Computed values

GGA-PBEsol predicts that alpha-gallium nitride has a lattice constant a of 3.183 Å, a unit-cell edge length c of 5.186 Å, a D_calc of 6.112 g/cm^3, a ⟨d_NN⟩ of 1.946 Å, a minimum first-shell coordination distance d_min of N of 1.946 Å and a longest center-to-vertex distance in the N coordination polyhedron of 1.953 Å. Measurements on it find a = 3.188, c = 5.183 Å (wurtzite) and a density of 6.1 g/cm³ (hexagonal, 293 K).

GGA-PBEsol gives Ga₂AlBN₄ (#111) ((001)-plane biaxial strain: +0.75%) a lattice constant a of 4.285 Å, a unit-cell edge length c of 4.208 Å, a D_calc of 5.014 g/cm^3, a ⟨d_NN⟩ of 1.746 Å, a minimum first-shell coordination distance d_min of Al of 1.893 Å and a longest center-to-vertex distance in the Al coordination polyhedron of 1.893 Å.

GGA-PBEsol gives beta-tin (#141) ((001)-plane biaxial strain: +0.8%) a lattice constant a of 5.864 Å, a unit-cell edge length c of 3.148 Å, a D_calc of 7.283 g/cm^3, a ⟨d_NN⟩ of 3.036 Å, a minimum first-shell coordination distance d_min of Sn of 3.036 Å and a longest center-to-vertex distance in the Sn coordination polyhedron of 3.148 Å. Experimentally, unstrained Sn (bct, I41/amd) has a = 5.83, c = 3.18 Å (293 K). Experimentally, unstrained Sn (β (white, tetragonal), I41/amd) has a density of 7.298 g/cm³.

r²SCAN gives β-cristobalite silica (#122) (under an applied pressure of 8 GPa) a lattice constant a of 4.368 Å, a D_calc of 2.836 g/cm^3, a ⟨d_NN⟩ of 1.610 Å, a minimum first-shell coordination distance d_min of O of 1.610 Å, a longest center-to-vertex distance in the O coordination polyhedron of 1.610 Å and a volume strain ε_V of -21.98 %. Measurements on SiO2 (amorphous, fused quartz fiber) at ambient pressure find a density of 2.2 g/cm³. Measurements on SiO2 (β-cristobalite, I-42d) at ambient pressure find a = 5.07, c = 7.17 Å.

GGA-PBEsol predicts that Ruddlesden-Popper strontium orthotitanate (#139) (uniaxially strained by -1% along [001]) has a lattice constant a of 3.886 Å, a unit-cell edge length c of 12.40 Å, a D_calc of 5.093 g/cm^3, a ⟨d_NN⟩ of 2.091 Å, a minimum first-shell coordination distance d_min of Ti of 1.943 Å and a longest center-to-vertex distance in the Ti coordination polyhedron of 1.971 Å. Measurements on unstrained Sr2TiO4 (I4/mmm) find a density of 4.7 g/cm³. Measurements on unstrained Sr2TiO4 (K2NiF4 type, I4/mmm) find a = 3.886, c = 12.597 Å.

r²SCAN gives intermetallic LaCu₂ (#191) a lattice constant a of 4.301 Å, a unit-cell edge length c of 3.861 Å, a D_calc of 7.141 g/cm^3 and a ⟨d_NN⟩ of 2.704 Å. In experiments on it, a = 4.345, c = 3.819 Å (diffraction).

GGA-PBEsol gives rock salt calcium sulfide (under an applied pressure of 3 GPa) a lattice constant a of 5.549 Å, a D_calc of 2.804 g/cm^3, a ⟨d_NN⟩ of 2.775 Å, a minimum first-shell coordination distance d_min of Ca of 2.775 Å, a longest center-to-vertex distance in the Ca coordination polyhedron of 2.775 Å and a volume strain ε_V of -4.337 %. Experimentally, CaS (NaCl type, Fm-3m) at ambient pressure has a = 5.68 Å (298 K). Experimentally, CaS (oldhamite, Fm-3m) at ambient pressure has a density of 2.58 g/cm³ (specific gravity).

GGA-PBEsol predicts that AlBP₂ (#115) ((110)-plane biaxial strain: -1.5%) has a lattice constant a of 3.466 Å, a unit-cell edge length c of 5.136 Å, a D_calc of 2.686 g/cm^3, a ⟨d_NN⟩ of 2.098 Å, a minimum first-shell coordination distance d_min of Al of 2.296 Å and a longest center-to-vertex distance in the Al coordination polyhedron of 2.296 Å.

GGA-PBEsol predicts that GaBAs₂ (#115) ((001)-plane biaxial strain: +2%) has a lattice constant a of 3.729 Å, a unit-cell edge length c of 5.308 Å, a D_calc of 5.184 g/cm^3, a ⟨d_NN⟩ of 2.235 Å, a minimum first-shell coordination distance d_min of B of 2.176 Å and a longest center-to-vertex distance in the B coordination polyhedron of 2.176 Å.

GGA-PBEsol gives wurtzite ZnO (P63mc) (+2.4% biaxial strain in the (0001) plane) a lattice constant a of 3.315 Å, a unit-cell edge length c of 5.094 Å, a D_calc of 5.574 g/cm^3, a ⟨d_NN⟩ of 1.992 Å, a minimum first-shell coordination distance d_min of O of 1.992 Å and a longest center-to-vertex distance in the O coordination polyhedron of 1.996 Å. In experiments on unstrained ZnO (wurtzite, P63mc), a = 3.249, c = 5.207 Å (298 K, natural zincite). In experiments on unstrained ZnO (zincite, P63mc), the density is 5.68 g/cm³ (specific gravity).

GGA-PBEsol gives the strontium zinc nitride Sr₂ZnN₂ (#139) a lattice constant a of 3.818 Å, a unit-cell edge length c of 12.69 Å, a D_calc of 4.824 g/cm^3 and a ⟨d_NN⟩ of 2.098 Å. In the lab, it shows a = 3.857, c = 12.935 Å (diffraction).

GGA-PBEsol predicts that zinc blende gallium phosphide has a lattice constant a of 5.439 Å, a D_calc of 4.157 g/cm^3 and a ⟨d_NN⟩ of 2.355 Å. Experimentally, it has a = 5.45 Å (zincblende, table headed low temperature) and a density of 4.1297 g/cm³ (single crystal, 300 K).

GGA-PBEsol gives B1 silver bromide a lattice constant a of 5.673 Å, a D_calc of 6.832 g/cm^3, a ⟨d_NN⟩ of 2.836 Å and an avg. distance from Br to its 6 NNs of 2.836 Å. Experiment gives it a = 5.775 Å and a density of 6.47 g/cm³ (single crystal, 293 K).

GGA-PBEsol gives B1 strontium oxide ((111)-plane biaxial strain: +1%) a lattice constant a of 5.157 Å, a D_calc of 5.020 g/cm^3, a ⟨d_NN⟩ of 2.578 Å, a minimum first-shell coordination distance d_min of O of 2.578 Å, a longest center-to-vertex distance in the O coordination polyhedron of 2.578 Å and an out-of-plane strain normal to (111) of -0.682 %. In the lab, unstrained SrO (Fm-3m) shows a = 5.14 Å. In the lab, unstrained SrO (rock-salt, Fm-3m) shows a density of 5.1 g/cm³.

GGA-PBEsol predicts that tetragonal platinum(II) sulfide (under an applied pressure of 3 GPa) has a lattice constant a of 3.436 Å, a unit-cell edge length c of 6.068 Å, a D_calc of 10.53 g/cm^3, a ⟨d_NN⟩ of 2.292 Å, a minimum first-shell coordination distance d_min of Pt of 2.292 Å and a longest center-to-vertex distance in the Pt coordination polyhedron of 2.292 Å. Measurements on PtS (P42/mmc) at ambient pressure find a = 3.47, c = 6.11 Å (X-ray powder diffraction). Measurements on PtS (cooperite, tetragonal, P42/mmc) at ambient pressure find a density of 10.04 g/cm³.

GGA-PBEsol predicts that zinc-blende BeSe (F-43m) (+1.5% uniaxial strain along [111]) has a lattice constant a of 5.152 Å, a D_calc of 4.274 g/cm^3, a ⟨d_NN⟩ of 2.226 Å, a minimum first-shell coordination distance d_min of Be of 2.226 Å, a longest center-to-vertex distance in the Be coordination polyhedron of 2.245 Å and a mean transverse normal strain of -0.246 %. In experiments on unstrained BeSe (sphalerite, F-43m), a = 5.139 Å (298 K) and the density is 4.315 g/cm³.

GGA-PBEsol gives Al₂AsSb (#115) a lattice constant a of 4.184 Å, a unit-cell edge length c of 5.918 Å, a D_calc of 4.018 g/cm^3, a ⟨d_NN⟩ of 2.532 Å, a minimum first-shell coordination distance d_min of As of 2.500 Å and a longest center-to-vertex distance in the As coordination polyhedron of 2.500 Å.

GGA-PBEsol predicts that NbFeAs (F-43m) has a lattice constant a of 5.633 Å, a D_calc of 8.310 g/cm^3, a ⟨d_NN⟩ of 2.439 Å and an avg. distance from As to its 4 NNs of 2.439 Å.

GGA-PBEsol predicts that periclase (magnesium oxide) (under an applied pressure of 1.5 GPa) has a lattice constant a of 4.203 Å, a D_calc of 3.605 g/cm^3, a ⟨d_NN⟩ of 2.102 Å, a minimum first-shell coordination distance d_min of O of 2.102 Å, a longest center-to-vertex distance in the O coordination polyhedron of 2.102 Å and a volume strain ε_V of -0.931 %. Experimentally, MgO (Fm-3m) at ambient pressure has a = 4.213 Å (300 K, diffraction) and a density of 3.581 g/cm³.

GGA-PBEsol predicts that the yttrium gallium nitride YGaN₂ (#156) ((112̄0)-plane biaxial strain: -1.5%) has a lattice constant a of 3.495 Å, a unit-cell edge length c of 5.368 Å, a D_calc of 5.372 g/cm^3, a ⟨d_NN⟩ of 2.005 Å, a minimum first-shell coordination distance d_min of N of 1.908 Å and a longest center-to-vertex distance in the N coordination polyhedron of 2.299 Å.

GGA-PBEsol predicts that intermetallic NiCuAl (#156) has a lattice constant a of 2.648 Å, a unit-cell edge length c of 5.960 Å, a D_calc of 6.848 g/cm^3 and a ⟨d_NN⟩ of 2.458 Å.

r²SCAN predicts that cuprite (cuprous oxide) (under an applied pressure of 16 GPa) has a lattice constant a of 4.118 Å, a D_calc of 6.806 g/cm^3, a ⟨d_NN⟩ of 1.783 Å, a minimum first-shell coordination distance d_min of O of 1.783 Å, a longest center-to-vertex distance in the O coordination polyhedron of 1.783 Å and a volume strain ε_V of -9.491 %. In the lab, Cu2O (cubic, Pn-3m) at ambient pressure shows a density of 6 g/cm³. In the lab, Cu2O (cuprite, Pn-3m) at ambient pressure shows a = 4.27 Å.

GGA-PBEsol gives TiSi₃C₄ (#115) ((001)-plane biaxial strain: -2%) a lattice constant a of 3.063 Å, a unit-cell edge length c of 9.117 Å, a D_calc of 3.497 g/cm^3, a ⟨d_NN⟩ of 1.891 Å, a minimum first-shell coordination distance d_min of Si of 1.871 Å and a longest center-to-vertex distance in the Si coordination polyhedron of 1.889 Å.

r²SCAN predicts that hexagonal diamond silicon (#194) ((0001)-plane biaxial strain: +3%) has a lattice constant a of 3.945 Å, a unit-cell edge length c of 6.284 Å, a D_calc of 2.203 g/cm^3, a ⟨d_NN⟩ of 2.377 Å, a minimum first-shell coordination distance d_min of Si of 2.377 Å and a longest center-to-vertex distance in the Si coordination polyhedron of 2.402 Å. In the lab, unstrained Si (α) shows a density of 2.33 g/cm³ (298 K). In the lab, unstrained Si (δ-Si, α-La type, P63/mmc) shows a = 3.8, c = 6.28 Å (decompressed from β-Si).

GGA-PBEsol predicts that TiTaCN (#123) has a lattice constant a of 3.063 Å, a unit-cell edge length c of 4.334 Å, a D_calc of 10.40 g/cm^3 and a ⟨d_NN⟩ of 2.166 Å.

GGA-PBEsol gives the tungsten ruthenium silicide WRuSi (#216) a lattice constant a of 5.771 Å, a D_calc of 10.82 g/cm^3 and a ⟨d_NN⟩ of 2.499 Å.

GGA-PBEsol gives layered hexagonal MgMoN₂ ((0001)-plane biaxial strain: +2%) a lattice constant a of 2.957 Å, a unit-cell edge length c of 10.44 Å, a D_calc of 6.231 g/cm^3, a ⟨d_NN⟩ of 2.139 Å, a minimum first-shell coordination distance d_min of Mo of 2.129 Å and a longest center-to-vertex distance in the Mo coordination polyhedron of 2.129 Å. In experiments on unstrained MgMoN2 (P63/mmc), a = 2.924 Å (powder XRD).

GGA-PBEsol predicts that the indium gallium aluminum phosphide InGaAlP₃ (#156) (uniaxially strained by +2.4% along [0001]) has a lattice constant a of 3.932 Å, a unit-cell edge length c of 9.957 Å, a D_calc of 3.792 g/cm^3, a ⟨d_NN⟩ of 2.408 Å, a minimum first-shell coordination distance d_min of Ga of 2.394 Å and a longest center-to-vertex distance in the Ga coordination polyhedron of 2.404 Å.

GGA-PBEsol predicts that IrRhCu6 (P-6m2) has a lattice constant a of 5.162 Å, a unit-cell edge length c of 4.177 Å, a D_calc of 11.65 g/cm^3 and a ⟨d_NN⟩ of 2.556 Å.

GGA-PBEsol gives O3-NaScO₂ a lattice constant a of 3.146 Å, a unit-cell edge length c of 16.24 Å, a D_calc of 3.576 g/cm^3, a ⟨d_NN⟩ of 2.199 Å, a minimum first-shell coordination distance d_min of O of 2.123 Å and a longest center-to-vertex distance in the O coordination polyhedron of 2.123 Å. Experimentally, NaScO2 (R-3m) has a = 3.166, c = 16.27 Å (diffraction).

GGA-PBEsol gives 3C-silicon carbide (under an applied pressure of 3 GPa) a lattice constant a of 4.340 Å, a D_calc of 3.258 g/cm^3, a ⟨d_NN⟩ of 1.879 Å, a minimum first-shell coordination distance d_min of Si of 1.879 Å, a longest center-to-vertex distance in the Si coordination polyhedron of 1.879 Å and a volume strain ε_V of -1.314 %. As measured, SiC (3C, F-43m) at ambient pressure has a = 4.36 Å (298 K) and a density of 3.22 g/cm³ (300 K).

GGA-PBEsol predicts that InGaNSb (#160) has a lattice constant a of 3.877 Å, a unit-cell edge length c of 19.73 Å, a D_calc of 6.213 g/cm^3 and a ⟨d_NN⟩ of 2.181 Å.